Computed values

According to r²SCAN, PbSTeZn in #160 (pressurized to 0.5 GPa) (remark: doubtful: the gap is so narrow that the bands may be crossed or inverted) has a computed minimum direct energy gap of 0.830 eV.
According to r²SCAN, GeSeTi in #129 (uniaxially strained by -0.5% along [100]) has a computed energy gap of 0.00 eV.
According to GGA-PBEsol, Ag2AuIn6Ni3Pd3 in #146 has a heat of formation of -0.24 eV atom⁻¹.
According to SevenNet-l3i5 (machine-learned potential), FeRh6Ta in #123 has a heat of formation of -0.32 eV atom⁻¹.
At the PET-OMAD-S+D3(BJ) (machine-learned potential) level, GaIn5Se6 in #8 (-1% (001) biaxial strain) shows an E(ε) − E(0) of 1.497 meV per atom and a mean biaxial stress (tension positive) of -0.912 GPa.
According to LDA (VWN), C40 TaSi2 in P6422 (+2% uniaxial strain along [11-20]) has a computed energy gap of 0.00 eV. Measurements on unstrained TaSi2 (P6422) find a band gap of 0 eV (a metal, no gap).
At the optPBE-vdW level, Ni3Pt5Si4 in #121 (I-42m configuration, 42% heteroatomic pairs) shows a heat of formation of -0.53 eV atom⁻¹.
According to rev-vdW-DF2, SiTe in #74 has a mean atomic volume of 31.1 Å³ per atom.
At the r²SCAN level, La2Co3Ga in R-3m shows a density of electronic states g(E) within roughly 0.2 eV on either side of the Fermi level of 0.469 states/eV per atom.
At the GGA-PBEsol level, Hg2Pb4S5Se in #156 shows a heat of formation of -0.27 eV atom⁻¹.
At the HSE level, V2MoZrN4 in P-6m2 shows a density of electronic states g(E) within roughly 0.2 eV on either side of the Fermi level of 0.412 states/eV per atom, a VRH shear modulus G of 175.4 GPa, a Young's modulus (Voigt–Reuss–Hill average) of 446.4 GPa, a C11 of 502.4 GPa, a C12 of 219.3 GPa and a C13 of 216.5 GPa.
At the GGA-PBEsol level, Co2MnRh5 in #139 shows a mean atomic volume of 12.6 Å³ per atom.
At the MGGAC level, F6InRu in #166 (remark: not the ground state) shows a net magnetization of 0.38 μB/atom.
At the CHGNet 0.3.0 (machine-learned potential) level, ClLaNiO6 in #149 (remark: not the ground state) shows a mean atomic volume of 12.5 Å³ per atom.
According to HSE12s, Bi4O9Sc2 in #12 has a computed minimum direct energy gap of 2.249 eV.
At the GGA-PBEsol level, Bi2ClHoO4 in #123 shows a net magnetization of 0.50 μB/atom.
At the vdW-DF2 level, In3Ni12Sn in #123 (remark: doubtful: it includes the strain energy of another functional's geometry) shows a heat of formation of 0.10 eV atom⁻¹.
According to r²SCAN, HfPbRb2Se4 in #1 has a ΔE relative to the P2/m configuration of -10.55 meV per atom.
According to MS-B86bl, B3Co2 in #194 has a density of electronic states g(E) within roughly 0.2 eV on either side of the Fermi level of 0.473 states/eV per atom.
At the r²SCAN level, CrLaO4 in #15 shows a heat of formation of -2.80 eV atom⁻¹.
At the GGA-PBEsol level, MgPRb in #129 shows a C13 of 15.92 GPa, a C33 of 35.56 GPa, a C44 of 13.79 GPa, an isotropic Poisson ratio (VRH) of 0.217, a speed of sound (longitudinal, polycrystalline) of 4.270 km/s and a transverse elastic wave velocity in the polycrystal of 2.567 km/s.
According to MACE-MPA-0 (machine-learned potential), Mn2Ni2PdPt in #123 (pressurized to 4 GPa) has a mean atomic volume of 13.3 Å³ per atom.
At the PBEsol+SOC level, Al5As2NSb2 in #8 (pressurized to 2 GPa) shows a density of electronic states g(E) within roughly 0.2 eV on either side of the Fermi level of 0.087 states/eV per atom.
At the TASK level, Zr3Pt2NiSi3 in P3m1 (on the lattice of Ti3Pt2NiSi3) shows an effective mass of electrons of 1.09 m0.
At the GGA-PBEsol level, AgK5O2Se in #123 (uniaxially strained by +1% along [001]) (remark: doubtful) shows a hole conductivity effective mass (directional harmonic mean) of 2.091 m0.
At the HSE level, Rb2InGaAs2O in Cm shows a computed energy gap of 1.64 eV.
According to r2SCAN+D3(BJ), C10H12O8 in #2 (pressurized to 1.5 GPa) has a frequency of the lowest Γ-point optical mode (negative values denote imaginary frequencies) of 63.28 cm^-1.
According to r²SCAN, CuF6Ge in #148 (remark: doubtful: the average over energy may be far from the value at the Fermi level itself, and can even change the other way) has a density of electronic states g(E) within roughly 0.4 eV on either side of the Fermi level of 0.334 states/eV per atom.
According to GGA-PBEsol, CoGa5U in #123 (+0.5% (001) biaxial strain) has a mean atomic volume of 16.6 Å³ per atom. Measurements on unstrained CoGa5U (P4/mmm) find a volume of 17.24 Å³/atom (diffraction).
At the GGA-PBEsol level, Nd2MnReSn2 in P-4m2 (at 4.5 GPa) (remark: doubtful) shows an a-axis lattice constant of 4.341 Å, a unit cell dimension c of 7.023 Å, a crystal density of 9.621 g/cm³, an average nearest-neighbour interatomic distance of 2.817 Å, a min. Mn–1NN distance of 2.690 Å and a maximum first-shell bond length around manganese of 2.690 Å.
According to r2SCAN+rVV10, PtS10Ti4 in #12 (+2% (001) biaxial strain) has a maximum first-shell bond length around titanium of 2.453 Å and a (001) out-of-plane strain of -1.389 %.
At the MACE-MPA-0 (machine-learned potential) level, Cr4Hf2MoTa in #47 (constrained to the TaNb2Cr4Mo lattice) shows a VRH shear modulus G of 68.34 GPa, a Young's modulus (Voigt–Reuss–Hill average) of 184.4 GPa, an isotropic Poisson ratio (VRH) of 0.349, a speed of sound (longitudinal, polycrystalline) of 4.992 km/s, a transverse elastic wave velocity in the polycrystal of 2.403 km/s and a Debye temperature from elastic wave velocities of 327.9 K.